Calculations on Pd2InAs (Pmn21) with LDA yield a lattice constant a of 3.544 Å, a lattice constant b of 6.184 Å, a lattice constant c of 6.215 Å, a density of 9.816 g/cm³, a mean distance to the nearest neighbour of 2.557 Å and a shortest distance between two atoms of 2.492 Å.
With PBEsol, we obtain for Bi at the Mo position (Bi_Mo) (site 1 of 2) in VMo₂NbO₈ (Pmmm, orthorhombic) (with 25% bismuth) a lattice constant a of 3.052 Å, a lattice constant b of 6.735 Å, a lattice constant c of 6.691 Å and a mean distance from the doped site to its 6 nearest neighbours of 2.255 Å.
With PBE, we obtain for Sb at the Ge position (Sb_Ge) (site 2 of 5) in SnGe₄ (I4̄m2, tetragonal) (with 12.5% antimony) a lattice constant a of 4.314 Å, a lattice constant c of 30.35 Å, a mean distance from the doped site to its 4 nearest neighbours of 2.802 Å and a change in volume per atom of 7.151 %.
With PBEsol, we obtain for Hf3ZrO8 (Amm2) a lattice constant a of 3.561 Å, a lattice constant b of 7.120 Å and a lattice constant c of 10.28 Å.
Calculations on TaNbAsP (Imm2) with PBEsol yield a lattice constant a of 3.346 Å, a lattice constant b of 3.405 Å, a lattice constant c of 11.44 Å, a density of 9.675 g/cm³, a mean distance to the nearest neighbour of 2.538 Å and a shortest distance between two atoms of 2.511 Å.
Calculations on Se at the S position (Se_S) in FeIn₂S₄ (I4₁/amd, tetragonal) (1 of 16 replaced) with PBEsol yield a lattice constant a of 7.447 Å, a lattice constant c of 10.54 Å, a mean distance from the doped site to its nearest neighbour of 2.386 Å and a change in volume per atom of 0.959 %.
With rev-vdW-DF2, we obtain for vanadium at the Mo position (next to 6 Se) in MoSeTe (P6̄m2, hexagonal) (with 12.5% vanadium) a lattice constant a of 3.423 Å, a lattice constant c of 13.39 Å, a mean distance from the doped site to its 6 nearest neighbours of 2.516 Å and a change in volume per atom of -0.802 %.
Calculations on Sr₂ZnMoO₆ (I4/m, tetragonal) with r²SCAN yield a lattice constant a of 5.562 Å and a lattice constant c of 8.020 Å. Experiment gives Sr2ZnMoO6 (I4/m) a = 5.587, c = 7.986 Å (diffraction).
Calculations on Ga at the Si position (Ga_Si) (site 2 of 4) in SiGe (P3m1, trigonal) (1 of 16 replaced) with PBE yield a lattice constant a of 3.954 Å, a lattice constant c of 13.00 Å, a mean distance from the doped site to its 4 nearest neighbours of 2.436 Å and a change in volume per atom of 0.568 %.
With PBEsol, we obtain for Mg₂CdO₃ (I4/mmm, tetragonal) a lattice constant a of 3.139 Å, a lattice constant c of 13.20 Å, a density of 5.338 g/cm³, a mean distance to the nearest neighbour of 2.113 Å and a shortest distance between two atoms of 2.060 Å.
Calculations on O substituting for N (next to 3 Al and 1 Ga) in GaAlN2 (Pmn21) (1 in 16) with PBEsol yield a lattice constant a of 3.142 Å, a lattice constant b of 5.497 Å, a lattice constant c of 5.107 Å, a mean distance from the doped site to its 4 nearest neighbours of 2.024 Å and a change in volume per atom of 1.069 %.
With r²SCAN, we obtain for MgZnO₂ (P4/mmm, tetragonal) a lattice constant a of 2.999 Å and a lattice constant c of 4.235 Å.